HSE06 run on wurtzite GaP (P63mc), at 4 GPa finished: computed electronic band gap = 2.18 eV; vs lab value: GaP (P63mc): band gap = 2.19 eV (nanostructure, film, 10 K, photoluminescence excitation)
r2SCAN run on vanadium monoboride (VB) (#62) finished: average DOS within approximately ±0.2 eV of the Fermi level = 0.249 states/eV per atom
r2SCAN run on GaAl3N2As2 (#8), (010)-plane biaxial strain: -0.5% finished: mean atomic volume = 15.6 Å3/atom
SevenNet-0 (machine-learned potential) run on Na2AgCl (#63) finished: formation energy from the elements = -0.88 eV per atom
r2SCAN run on ordered Sn0.6Si0.4 (#74) finished: mean atomic volume = 28.6 Å3/atom
v2-sregTM run on VOF2 (C2/c) finished: average DOS within approximately ±0.4 eV of the Fermi level = 0.277 states/eV per atom, spin polarization near EF = 98.89 %, largest on-site spin moment = 1.019 Bohr magnetons
HSE06 run on SrAg2SnS3Se (#1), +1.5% [010] uniaxial strain finished: length of lattice vector a = 6.353 Å, b = 6.512 Å, c-axis length = 6.388 Å, density = 4.900 g/cm³, avg. NN distance rNN = 2.522 Å, smallest first-neighbour distance of strontium = 3.134 Å
PBEsol run on Pb3Si13 (#160), +3% [0001] uniaxial strain finished: average DOS within approximately ±0.4 eV of the Fermi level = 0.213 states/eV per atom, strain energy = 6.632 meV/atom, uniaxial stress σ (positive in tension) = 2.832 GPa